Relaxed structures from a DFT study of HfS2 (P-3m1) with Cl on 5.56% of the S sites (1.7×10²¹ cm⁻³); bulk layered crystal, periodic array of neutral dopants, at the undoped r2SCAN+rVV10 lattice

They can include metastable forms, forms that only their symmetry keeps from distorting, and reference structures, such as a clean host or a free molecule. Many lattices were held, and may come from another functional.

A doped cell (Hf9S17Cl), relaxed in r2SCAN+rVV10 on the undoped crystal's lattice:
{"group": "R3m", "cell": {"a": 10.891, "c": 17.64}, "sites": [["Cl", "3a", 0, 0, 0.0294], ["Hf", "9b", 0.2167, 0.4334, 0.7829], ["Hf", "9b", 0.2215, 0.1108, 0.4452], ["Hf", "9b", 0.2216, 0.4432, 0.4419], ["S", "3a", 0, 0, 0.3634], ["S", "3a", 0, 0, 0.695], ["S", "9b", 0.1091, 0.2182, 0.8606], ["S", "9b", 0.1099, 0.5549, 0.1925], ["S", "9b", 0.1101, 0.2202, 0.1926], ["S", "18c", 0.0031, 0.3356, 0.6966]]}
